First-principles data

DFT (PBEsol) predicts that the (010) face of orthorhombic Zn3Sr2O5 (Immm) (4.2 Å film) has an ionization potential of 4.93 eV.
HSE06+D3 predicts that a two-dimensional crystal of rhombohedral BiCuSeTe (R-3m) (1 layer) has an ionization potential of 5.42 eV.
Measurements on TiO2 (P42/mnm) find an ionisation energy of 8.2 eV ((110) face). OFR2 gives the (110) face of TiO2-II (Pbcn) (10.5 Å film) an ionization potential of 7.08 eV.
DFT (PBEsol) predicts that the (11-20) surface of SrMg2P2 (P-3m1) (12.8 Å film) has an ionization potential of 4.32 eV.